DFT results

Q: What does MACE-MPA-0 (machine-learned potential) give for CsAu3Se2 (space group P-3m1, trigonal) (on the lattice of RbAu3Se2)?
A: The Voigt–Reuss–Hill shear modulus is 5.33 GPa, the polycrystalline Young's modulus (Hill) is 13.87 GPa, the elastic stiffness coefficient c11 is 21.49 GPa, the elastic stiffness coefficient c12 is 10.12 GPa, the elastic stiffness coefficient c13 is 9.50 GPa and the elastic stiffness coefficient c33 is 11.00 GPa.

Q: What does PBEsol give for Cu4In3GaO8 (space group P-3m1, trigonal)?
A: The V/N is 12.9 Å³/atom.

Task: estimate the LDA+SOC result for lithium monosilicide (LiSi) (space group Immm, orthorhombic).
Answer: density of states N(E) averaged over approximately EF ± 0.2 eV 0.175 states/eV per atom and mean carrier speed at the Fermi energy 6.376 10⁵ m/s

Q: What does PBEsol give for CoAgGe2 (space group Pmn21)?
A: The unit-cell edge length a is 3.372 Å, the cell length b is 5.802 Å, the unit-cell parameter c is 6.201 Å, the ρ is 8.541 g/cm³, the avg. NN distance rNN is 2.409 Å and the minimum first-shell distance around Ag is 2.454 Å.

Q: What does HSE06@PBE give for a free-standing 2D crystal of Mo2SeS3 (+1.6% uniaxial strain along a shortest lattice vector)?
A: The electron affinity is 3.69 eV.

Q: What does PET-MAD-S 1.6+D3(BJ) (machine-learned potential) give for Al4P3As (space group Pm, monoclinic)?
A: The θD^el is 494.1 K.

Q: What does PBEsol give for Au3CdSn (space group P3m1, trigonal)?
A: The V/N is 20.7 Å³/atom.

Q: What does LDA give for Bi7As3 (space group Cm, monoclinic) (-2% biaxial strain in the (010) plane)?
A: The E(ε) − E(0) is 6.274 meV atom⁻¹ and the mean in-plane stress σ∥ (positive = tensile) is -1.685 GPa.

Q: What does HSE06 give for a free-standing 2D crystal of Hf2ZrTiN4Br4 (+2.25% biaxial strain in its plane)?
A: The calculated electronic band gap is 2.34 eV.

Task: estimate the MACE-MPA-0 (machine-learned potential) result for AuSbSSe (space group R3m).
Answer: V/N 29.9 Å³/atom

Q: What does PBE give for wurtzite zinc sulphide (space group P63mc, hexagonal) (-0.8% biaxial strain in the (0001) plane)?
A: The calculated electronic band gap is 2.09 eV.
Measurements on unstrained ZnS (2H, P63mc) find a band gap of 3.91 eV (2 K, gap at Gamma).

Q: What does PBEsol0 give for Al3As2Bi (space group P3m1, trigonal)?
A: The calculated lowest direct bandgap is 1.004 eV.

Q: What does PBE give for NaLi3H4 (space group Pmmm) (-0.75% biaxial strain in the (100) plane)?
A: The V/N is 9.5 Å³/atom.

Q: What does PBE+D3(BJ) give for Sn2SSe3 (space group P-3m1, trigonal) (-1% biaxial strain in the (0001) plane)?
A: The V/N is 24.5 Å³/atom.

Task: estimate the PBEsol result for lanthanum scandate (LaScO3) (space group C2/m, monoclinic) (-1.5% biaxial strain in the (100) plane, other dimensions held).
Answer: calculated electronic band gap 3.00 eV
Experimentally, unstrained LaScO3 (Pnma) has a band gap of 6.0 eV (onset of optical conductivity).

Task: estimate the PBE result for Tl2Al (space group I4/mmm, tetragonal).
Answer: density of states N(E) averaged over approximately EF ± 0.2 eV 0.381 states/eV per atom

Task: estimate the GFN1-xTB (tight binding) result for In2GaAlN4 (space group P3m1, trigonal) (P3m1 order with 30% unlike pairs).
Answer: relative energy vs. the P3m1 ordering with 20% heteroatomic pairs 0.103 meV atom⁻¹

Q: What does rSCAN give for YSc4GaN6 (space group P4mm)?
A: The calculated lowest direct bandgap is 0.419 eV.

Q: What does vdW-DF-cx give for Ba3ZrHf2O9 (space group Cmmm, orthorhombic)?
A: The calculated lowest direct bandgap is 3.547 eV.

Task: estimate the PBEsol result for Ba2TiSnO6 (space group Fm-3m, cubic).
Answer: calculated electronic band gap 2.94 eV

Task: estimate the GLLB-SC result for InGaAlP3 (space group P3m1, trigonal) (+1.2% shear strain between [1-100] and [0001]).
Answer: direction-averaged hole mass mh (harmonic mean) 0.291 m_0

Q: What does PET-OMat-S (machine-learned potential) give for TiBiO3 (space group Pm-3m, cubic)?
A: The V/N is 12.5 Å³/atom.

Task: estimate the HSE06@PBE result for Ga3Al3As5Sb (space group Cm) (+2% biaxial strain in the (001) plane).
Answer: calculated electronic band gap 1.09 eV

Task: estimate the PBE result for TiWCo4 (space group F-43m, cubic) (-2% uniaxial strain along [110]).
Answer: ρ 10.80 g/cm³, avg. NN distance rNN 2.443 Å, minimum first-shell distance around Ti 2.705 Å, distance from titanium to the furthest atom in its first coordination sphere 2.870 Å and strain averaged over the two transverse directions 0.597 %

Q: What does r2SCAN+rVV10 give for SnSSe (space group R3m, rhombohedral)?
A: The density of states N(E) averaged over approximately EF ± 0.2 eV is 0.280 states/eV per atom and the mean carrier speed at the Fermi energy is 5.257 10⁵ m/s.

Q: What does PET-OMat-S (machine-learned potential) give for Hg5SeTe4 (space group Imm2, orthorhombic)?
A: The Voigt–Reuss–Hill shear modulus is 13.80 GPa, the polycrystalline Young's modulus (Hill) is 36.26 GPa, the ν (Hill average) is 0.314, the longitudinal sound speed in the polycrystalline material is 2.618 km s⁻¹, the vt (polycrystal) is 1.365 km s⁻¹ and the θD^el is 138.1 K.

Q: What does r2SCAN give for Cs2HgS (space group Fm-3m)?
A: The bulk modulus B0 is 17 GPa.

Task: estimate the r2SCAN+rVV10 result for Na3SbO4 (space group P-43n).
Answer: V/N 14.6 Å³/atom
In the lab, Na3SbO4 (P2/c) shows a volume of 12.21 Å³/atom (diffraction).

Q: What does PBE give for TiNbCuRuAl4 (space group P-4m2, tetragonal) (+3% uniaxial strain along [100])?
A: The unit-cell parameter c is 15.97 Å, the ρ is 5.586 g/cm³, the avg. NN distance rNN is 2.727 Å, the minimum first-shell distance around Nb is 2.725 Å, the distance from niobium to the furthest atom in its first coordination sphere is 2.895 Å and the strain averaged over the two transverse directions is -1.050 %.

Q: What does LDA give for a free-standing 2D crystal of boron antimonide (BSb) (+2% biaxial strain in its plane)?
A: The E(ε) − E(0) is 18.69 meV atom⁻¹ and the mean normal membrane stress (tension positive) is 2.486 N/m.

Task: estimate the HSE06@PBE result for InGa3O6 (space group Cm, monoclinic).
Answer: calculated electronic band gap 3.21 eV
Experiment gives (In0.25Ga0.75)2O3 (alloy) a band gap of 4.55 eV (film).

Q: What does PBE give for MoFeNi2 (space group P4/mmm, tetragonal)?
A: The density of states N(E) averaged over approximately EF ± 0.2 eV is 0.862 states/eV per atom and the largest local magnetic moment (spin contribution) is 2.653 μ_B.